Computed values

La4Sb2PN2 [C2/m] was studied in r2SCAN+rVV10, where its average partial charge on lanthanum by Bader partitioning equals 1.73 e, its average partial charge on antimony by Bader partitioning equals -0.95 e, its average partial charge on phosphorus by Bader partitioning equals -1.71 e and its average partial charge on nitrogen by Bader partitioning equals -1.65 e.
InSn5 [P-1] was studied in DFT-r2SCAN, where its density of states at the Fermi energy equals 0.44 per eV per atom.
Within DFT-r2SCAN, Pb2Ac2O7 [Fd-3m] is found to have a calculated SOC-corrected minimum direct gap of 1.09 eV.
La4SiAsS2 [P2/m] was studied in r2SCAN+rVV10, where its worst-axis resistivity scaling figure of merit ρ0 × λ equals 30.1 ×10⁻¹⁶ Ω m².
Mn2N [C2/m] was studied in DFT-r2SCAN, where its volume-specific absorption cross-section σ_abs/V of a small sphere in H₂O (400–700 nm) equals 15 μm²/μm³ and its volume-specific absorption cross-section σ_abs/V of a small sphere in H₂O (700–1350 nm) equals 4.6 μm²/μm³.
Within DFT-r2SCAN, Bi12SiO20 [I23] is found to have a shear elastic modulus of 31.1 GPa, a Young's modulus of elasticity of 80.2 GPa, a Poisson ratio of 0.29, a theoretical density of 9.08 g cm⁻³, an incompressibility K of 63.5 GPa and an A^U of 0.78. When Bi12SiO20 (I23) is measured, the shear modulus is 33 GPa, the Young's modulus is 84 GPa, the Poisson's ratio is 0.28, the density is 9.194 g/cm³ (sellenite, single crystal) and the bulk modulus is 63 GPa (powder, synchrotron X-ray diffraction under pressure).
Within DFT-r2SCAN, K2WO2F4 [C2/m] is found to have a DOS effective mass md* of the conduction band of 21 m0, a conduction-band effective DOS at 300 K of 2.3e+21 per cm³, a CB1–CB2 separation of 1.52 eV, a hole eff. mass of 22 m0, a valence band DOS mass of 23 m0 and an effective valence band density of states (300 K) of 2.7e+21 per cm³.
Sr2CeThN4 [P2/m] was studied in r2SCAN shifted to the HSE06 gap, where its calculated blueshift of the absorption onset from the bandgap equals 0.17 eV, its photon energy hν at the 10 per micron onset of direct absorption equals 2.34 eV, its α_direct at λ = 589 nm equals 3.4 per μm and its ideal solar conversion efficiency of a 0.5 micron thick PV cell without phonon-assisted absorption equals 22.2 %.
TlCaTiBr6 [C2/c] was studied in r2SCAN+U+rVV10, where its DOS effective mass md* of the conduction band equals 2.5 m0, its conduction-band effective DOS at 300 K equals 1e+20 per cm³, its energy offset of the next same-spin conduction band equals 0.00 eV, its E_CBM(opposite spin) − E_CBM equals 0.65 eV, its hole eff. mass equals 4.7 m0 and its valence band DOS mass equals 4.0 m0.
Within DFT-r2SCAN, Ir5PdAl6 [Cmmm] is found to have a N(EF) with SOC of 0.28 per eV per atom.
Hf3ZrSn2C2 [P3m1] was studied in DFT-r2SCAN, where its calculated energy gap equals 0.0 eV.
Within r2SCAN+rVV10, K6Na3GaSb4 [P6_3/mmc] is found to have an electron mass m* in the basal (ab) plane of 0.26 m0 and an electron effective mass me* along the c direction of 1.4 m0.
CeCu2In [Fm-3m] was studied in DFT-r2SCAN, where its shear elastic modulus equals 37.7 GPa, its Young's modulus of elasticity equals 97.7 GPa, its Poisson ratio equals 0.30, its theoretical density equals 8.28 g cm⁻³, its incompressibility K equals 79.5 GPa and its A^U equals 0.07. Measurements on CeCu2In (Fm-3m) find a bulk modulus of 97 GPa (295 K, powder X-ray diffraction under pressure).
Within r2SCAN+rVV10, C22H20CuN4O6 [P-1] is found to have an effective mass of electrons of 15.00 m0.
Within DFT-r2SCAN, C14 WBe2 [P63/mmc] is found to have a W-5d N(EF) per eV per W atom of 0.51.
MgSb2Se4 [C2/m] was studied in r2SCAN+rVV10, where its electron effective mass along b equals 0.16 m0, its electron effective mass at 19° from the c axis equals 0.28 m0 and its electron effective mass m* along a direction tilted 19° from the reciprocal axis a* equals 0.77 m0.
fresnoite-type (NH4)2V3O8 was studied in r2SCAN+U+rVV10 shifted to the HSE06 gap, where its refractive index n (λ → ∞) equals 1.90, its ion-clamped dielectric constant equals 3.61, its refractive index at 589 nm equals 1.98, its birefringence Δn at long wavelengths equals 0.011, its refractive-index anisotropy at 589 nm equals 0.038 and its Abbe coefficient equals 12.
Within DFT-r2SCAN, BaSr2Y6O12 [P-6] is found to have a calculated minimum direct energy gap of 3.47 eV.
Eu2Ta2O7Cl2 [C2/m] was studied in DFT-r2SCAN, where its mean atoms-in-molecules (AIM) basin volume for Eu equals 14.9 Å3, its mean atoms-in-molecules (AIM) basin volume for Ta equals 9.3 Å3, its mean atoms-in-molecules (AIM) basin volume for O equals 12.9 Å3 and its mean atoms-in-molecules (AIM) basin volume for Cl equals 24.8 Å3.
BeSiAsP [I2_12_12_1] was studied in DFT-r2SCAN, where its ratio of bulk to shear moduli (K/G) equals 1.31, its longitudinal sound velocity vL equals 7.43 km/s, its shear wave velocity equals 4.57 km/s, its mean sound velocity vm equals 5.05 km/s, its Debye temperature equals 576 K and its minimum lattice thermal conductivity κ_min equals 1.4 W/(m·K).
TaMo4Si3 [I4/mcm] was studied in DFT-r2SCAN, where its N(EF) with SOC equals 0.59 per eV per atom.
Within r2SCAN shifted to the HSE06 gap, Zn3InGaO6 [R3m] is found to have a refractive index at 589 nm (E ⊥ c) of 1.98 and a n (E ∥ c, λ = 589 nm) of 1.97.
Within DFT-r2SCAN, Ga2Al5 [C2/c] is found to have an enthalpy of formation of 0.1 eV/atom.
KNp2Se6 [Immm] was studied in r2SCAN+rVV10, where its mean atoms-in-molecules (AIM) basin volume for K equals 21.5 Å3, its mean atoms-in-molecules (AIM) basin volume for Np equals 20.1 Å3 and its mean atoms-in-molecules (AIM) basin volume for Se equals 31.2 Å3.